Computed values

Calculations on Y₂PtAl (space group No. 38) with PBEsol yield a DOS within ~0.2 eV of E_F of 0.941 states/eV per atom, an average band velocity magnitude at E_F of 2.365 10⁵ m/s, a Voigt–Reuss–Hill shear modulus of 22.69 GPa, a Hill-averaged Young's modulus of 62.41 GPa, an orientationally averaged unscreened plasma frequency of 2.637 eV and a directionally averaged resistivity–mean free path product of 20.67 10⁻¹⁶ Ω m².

Calculations on Ca₂RhZn₃ (space group No. 166) with vdW-DF-C09 yield a DOS within ~0.2 eV of E_F of 0.595 states/eV per atom.

With r2SCAN, we obtain for CoSnSi (space group No. 216) (same cell size and shape as CoAlSi) a DOS within ~0.2 eV of E_F of 0.321 states/eV per atom, an average band velocity magnitude at E_F of 8.264 10⁵ m/s, a largest atomic spin magnetic moment of 0.000 μ_B, an orientationally averaged unscreened plasma frequency of 6.618 eV and a directionally averaged resistivity–mean free path product of 9.580 10⁻¹⁶ Ω m².

With PBEsol, we obtain for AuSn₂ (space group No. 58) ((010)-plane biaxial strain: +4.5%) a DOS within ~0.2 eV of E_F of 0.440 states/eV per atom and a half-trace of the in-plane stress tensor (compression negative) of 0.611 GPa.

With HSE03, we obtain for Au₂Cd₃ (space group No. 164) a DOS within ~0.2 eV of E_F of 0.315 states/eV per atom.

Calculations on Cu₃PSe₄ (copper selenophosphate) (space group No. 215) with SG4 yield a DOS within ~0.2 eV of E_F of 0.338 states/eV per atom.

Calculations on BaGa₂Si₂ (space group No. 164) (same cell size and shape as BaAl₂Si₂) with PBEsol yield a DOS within ~0.2 eV of E_F of 0.252 states/eV per atom, an orientationally averaged unscreened plasma frequency of 2.949 eV, a basal-plane Drude plasma energy ħω_p of 3.235 eV, a c-axis unscreened plasma energy of 2.273 eV, a directionally averaged resistivity–mean free path product of 35.80 10⁻¹⁶ Ω m² and a ρλ perpendicular to the c-axis of 31.32 10⁻¹⁶ Ω m².

With r²SCAN+D3(BJ), we obtain for Zr₃S₅Te (space group No. 156) (at 1.5 GPa) a DOS within ~0.2 eV of E_F of 0.200 states/eV per atom.

With WC, we obtain for LaCu₂Ga₂ (space group No. 139) a DOS within ~0.2 eV of E_F of 0.609 states/eV per atom.

With PBEsol, we obtain for TaTiSn₂C₄ (space group No. 156) a DOS within ~0.2 eV of E_F of 0.213 states/eV per atom.

Calculations on HfTiC₂ (space group No. 59) (same cell size and shape as HfZrC₂) with PBEsol yield a DOS within ~0.2 eV of E_F of 0.160 states/eV per atom.

With HSEsol, we obtain for PdNiSn4 (space group P4/mmm) a DOS within ~0.2 eV of E_F of 0.327 states/eV per atom.

Calculations on SrCaPd₂Ga₂ (space group No. 164) with PBEsol yield a DOS within ~0.2 eV of E_F of 0.601 states/eV per atom.

With PBEsol, we obtain for Ta2CuPdAl2 (space group C2/m) (remark: doubtful: two programs disagree under PBEsol) a DOS within ~0.2 eV of E_F of 0.673 states/eV per atom.

Calculations on CaCuP (space group No. 194) with rev-vdW-DF2 yield a DOS within ~0.2 eV of E_F of 0.136 states/eV per atom.

With HISS, we obtain for Ni₂Ge (dinickel germanide) (space group No. 194) ((112̄0)-plane biaxial strain: +0.5%) a DOS within ~0.2 eV of E_F of 0.360 states/eV per atom, an E_strained − E_unstrained of 0.359 meV atom⁻¹ and a half-trace of the in-plane stress tensor (compression negative) of 1.142 GPa.

With MS2, we obtain for W (space group Im-3m) (+0.75% uniaxial strain along [110]) a DOS within ~0.2 eV of E_F of 0.449 states/eV per atom, an average band velocity magnitude at E_F of 8.141 10⁵ m/s, an orientationally averaged unscreened plasma frequency of 7.537 eV and a directionally averaged resistivity–mean free path product of 8.456 10⁻¹⁶ Ω m². Measurements on W (Im-3m) find a product of resistivity and mean free path of 10.1 10⁻¹⁶ Ω m² (film, by Fuchs' model, Fuchs-Sondheimer fit of resistivity against thickness). Measurements on unstrained W (Im-3m) find a plasma energy of 7 eV (infrared surface-wave interferometry).

Calculations on PtRuNi₂Si₂ (space group No. 99) with rev-vdW-DF2+SOC yield a DOS within ~0.2 eV of E_F of 0.716 states/eV per atom.

With PBEsol, we obtain for RuAl (ruthenium monoaluminide) (space group No. 123) a DOS within ~0.2 eV of E_F of 0.781 states/eV per atom, an average band velocity magnitude at E_F of 5.606 10⁵ m/s, an orientationally averaged unscreened plasma frequency of 7.892 eV, a directionally averaged resistivity–mean free path product of 5.533 10⁻¹⁶ Ω m², a basal-plane Drude plasma energy ħω_p of 7.868 eV and a c-axis unscreened plasma energy of 7.857 eV.

With SCAN, we obtain for BaAl (space group No. 221) (same cell size and shape as BaMg) a DOS within ~0.2 eV of E_F of 0.848 states/eV per atom and an average band velocity magnitude at E_F of 5.133 10⁵ m/s.

Calculations on Ni₅Sn (space group No. 65) with r²SCAN+rVV10 yield a DOS within ~0.2 eV of E_F of 0.958 states/eV per atom, a spin polarization near the Fermi level of -59.77 % and a largest atomic spin magnetic moment of 0.509 μ_B.

With TPSS, we obtain for Ti₂W₂CN (space group No. 119) a DOS within ~0.2 eV of E_F of 0.724 states/eV per atom.

Calculations on Pt2Rh (space group I4/mmm) with HISS yield a DOS within ~0.2 eV of E_F of 0.864 states/eV per atom and an average band velocity magnitude at E_F of 5.723 10⁵ m/s.

Calculations on HfPdAgSn (space group No. 216) (same cell size and shape as HfPdAgAl) with MS-PBEl yield a DOS within ~0.2 eV of E_F of 0.312 states/eV per atom and an average band velocity magnitude at E_F of 7.422 10⁵ m/s.